CuZn$_{2}$O$_{3}$ in P6$_{3}$mc, no. 186 by SevenNet-0 (machine-learned potential) → shear modulus (Hill average) 28.29 GPa, Young's modulus (Hill average) 78.99 GPa, energy relative to the P3m1 order with 33% unlike pairs 0.675 meV/atom
cubic perovskite calcium titanate by PBE → shear modulus (Hill average) 106.5 GPa, Young's modulus (Hill average) 266.0 GPa, elastic constant C11 330.5 GPa, elastic constant C12 99.03 GPa, elastic constant C44 100.8 GPa [observed: CaTiO3 (perovskite, Pnma): shear modulus 104 GPa]
Ba$_{2}$ZrRuO$_{6}$ in P4/mmm, no. 123 by SevenNet-0 (machine-learned potential) → shear modulus (Hill average) 72.98 GPa, Young's modulus (Hill average) 188.2 GPa, Poisson's ratio (Hill average) 0.290, longitudinal speed of sound in a polycrystal 6.180 km/s, transverse speed of sound in a polycrystal 3.363 km/s, elastic Debye temperature 458.1 K
h-tungsten trioxide in P6/mmm, no. 191 by PBE → shear modulus (Hill average) 112.5 GPa, Young's modulus (Hill average) 278.5 GPa, energy relative to the P4/nmm structure 25.96 meV/atom, Poisson's ratio (Hill average) 0.237, longitudinal speed of sound in a polycrystal 7.229 km/s
L12 YPd$_{3}$ in Pm$\bar{3}$m, no. 221 by PET-OMat-S (machine-learned potential) → shear modulus (Hill average) 48.01 GPa, Young's modulus (Hill average) 127.1 GPa, elastic constant C11 161.8 GPa, elastic constant C12 99.50 GPa, elastic constant C44 64.20 GPa, Poisson's ratio (Hill average) 0.324
Ru$_{3}$NiGeSi$_{3}$ in Pm, no. 6 by PET-OMat-S (machine-learned potential) → shear modulus (Hill average) 92.87 GPa, Young's modulus (Hill average) 240.0 GPa
CsCd$_{4}$P$_{3}$ in R$\bar{3}$m, no. 166 by PBEsol → shear modulus (Hill average) 23.15 GPa, Young's modulus (Hill average) 59.25 GPa, elastic constant C11 87.11 GPa, elastic constant C12 37.61 GPa, elastic constant C13 23.74 GPa, elastic constant C33 66.54 GPa
Sc7GaN8 in Cmmm by PET-OMAD-S (machine-learned potential) → shear modulus (Hill average) 149.7 GPa, Young's modulus (Hill average) 356.2 GPa
Cd$_{2}$ZnS$_{3}$ in I$\bar{4}$m2, no. 119 by PET-MAD-S 1.6 (machine-learned potential) → shear modulus (Hill average) 20.42 GPa, Young's modulus (Hill average) 55.41 GPa, elastic constant C11 96.73 GPa, elastic constant C12 36.58 GPa, elastic constant C13 57.00 GPa, elastic constant C33 85.15 GPa
MnFe$_{2}$Ni$_{5}$ in C222, no. 21 by MEAM (force field) → shear modulus (Hill average) 73.13 GPa, Young's modulus (Hill average) 192.5 GPa, Poisson's ratio (Hill average) 0.316, longitudinal speed of sound in a polycrystal 5.701 km/s, transverse speed of sound in a polycrystal 2.956 km/s, elastic Debye temperature 437.6 K
B4P2AsSb in Pmm2 by MACE-MPA-0 (machine-learned potential) → shear modulus (Hill average) 66.12 GPa, Young's modulus (Hill average) 174.0 GPa, Poisson's ratio (Hill average) 0.316, Vickers hardness (empirical estimate) 9.984 GPa, longitudinal speed of sound in a polycrystal 7.354 km/s, transverse speed of sound in a polycrystal 3.814 km/s
tin nitride in P31c, no. 159 by SevenNet-l3i5 (machine-learned potential) → shear modulus (Hill average) 41.98 GPa, Young's modulus (Hill average) 111.3 GPa, elastic constant C11 166.1 GPa, elastic constant C12 81.34 GPa, elastic constant C13 73.98 GPa, elastic constant C33 170.3 GPa [observed: Sn3N4 (γ, spinel, Fd-3m): shear modulus 64 GPa (nanoindentation)]
sodium lanthanum titanate in P4/mmm, no. 123, at p = 12 GPa by PBE → shear modulus (Hill average) 105.3 GPa, Young's modulus (Hill average) 273.8 GPa, elastic constant C11 407.8 GPa, elastic constant C12 117.0 GPa, elastic constant C13 152.8 GPa
InGaN$_{2}$ in P3m1, no. 156 by PBEsol → shear modulus (Hill average) 71.28 GPa, Young's modulus (Hill average) 185.2 GPa, elastic constant C11 248.1 GPa, elastic constant C12 105.7 GPa, elastic constant C13 91.77 GPa
NbMoN2 in P3m1 by PET-OMat-S (machine-learned potential) → shear modulus (Hill average) 24.30 GPa, Young's modulus (Hill average) 70.51 GPa, elastic constant C11 245.3 GPa, elastic constant C12 210.8 GPa, elastic constant C13 212.5 GPa, elastic constant C33 479.4 GPa
In2AlBSb4 in Cm by PET-OMAD-S (machine-learned potential) → shear modulus (Hill average) 23.51 GPa, Young's modulus (Hill average) 61.21 GPa, Poisson's ratio (Hill average) 0.302, Vickers hardness (empirical estimate) 3.550 GPa, longitudinal speed of sound in a polycrystal 3.874 km/s, transverse speed of sound in a polycrystal 2.064 km/s
Ca$_{2}$NiWO$_{6}$ in Fm$\bar{3}$m, no. 225 by PBEsol → shear modulus (Hill average) 73.96 GPa, Young's modulus (Hill average) 193.6 GPa, elastic constant C11 292.2 GPa, elastic constant C12 107.0 GPa, elastic constant C44 63.61 GPa, largest spin moment on one atom 1.566 μB [observed: Ca2NiWO6 (P21/c): ordered moment 1.94 μB (for Ni, at 10 K, by neutron diffraction, on a powder)]
In$_{2}$AlN$_{3}$ in I$\bar{4}$m2, no. 119 by PET-MAD-S 1.6 (machine-learned potential) → shear modulus (Hill average) 76.95 GPa, Young's modulus (Hill average) 198.9 GPa, elastic constant C11 287.4 GPa, elastic constant C12 58.14 GPa, elastic constant C13 131.1 GPa, elastic constant C33 222.2 GPa
Ta$_{4}$ZrN$_{5}$ in P$\bar{6}$m2, no. 187 by PET-OMat-S (machine-learned potential) → shear modulus (Hill average) 198.2 GPa, Young's modulus (Hill average) 489.7 GPa, elastic constant C11 576.8 GPa, elastic constant C12 164.0 GPa, elastic constant C13 149.1 GPa, elastic constant C33 703.8 GPa
Ni$_{6}$BPb$_{2}$ in P$\bar{6}$2m, no. 189 by MACE-MPA-0 (machine-learned potential) → shear modulus (Hill average) 8.03 GPa, Young's modulus (Hill average) 23.45 GPa, elastic constant C11 115.1 GPa, elastic constant C12 114.2 GPa, elastic constant C13 78.23 GPa, elastic constant C33 122.6 GPa
GaInY2N4 in P2/m by PBEsol → shear modulus (Hill average) 65.45 GPa, Young's modulus (Hill average) 174.8 GPa, Poisson's ratio (Hill average) 0.335, longitudinal speed of sound in a polycrystal 6.198 km/s, transverse speed of sound in a polycrystal 3.086 km/s
Sn$_{2}$GeSiO$_{6}$ in R3, no. 146 by MACE-MPA-0 (machine-learned potential) → shear modulus (Hill average) 24.64 GPa, Young's modulus (Hill average) 63.31 GPa, elastic constant C11 178.1 GPa, elastic constant C12 59.16 GPa, elastic constant C13 13.59 GPa, elastic constant C33 40.02 GPa
Ga$_{2}$AlP$_{3}$ in I$\bar{4}$m2, no. 119 by GFN1-xTB (tight binding) → shear modulus (Hill average) 37.02 GPa, Young's modulus (Hill average) 94.32 GPa, elastic constant C11 125.5 GPa, elastic constant C12 31.07 GPa, elastic constant C13 52.31 GPa, elastic constant C33 103.3 GPa
Bi$_{4}$AsO$_{4}$Br in C2/m, no. 12 by SevenNet-l3i5 (machine-learned potential) → shear modulus (Hill average) 21.31 GPa, Young's modulus (Hill average) 54.02 GPa